Simulation summary

Task: estimate the DFT-HSE06 result for Br4 Na2 Zn1 [Cmmm, #65].
Answer: calculated bandgap 4.5 eV

As measured, unstrained MoN (P63mc) has a band gap of 0 eV (a metal, no gap).
Q: What does r²SCAN+SOC give for MoN [P63/mmc] (-1% biaxial strain in the (11-20) plane)?
A: The calculated bandgap is 0.0 eV.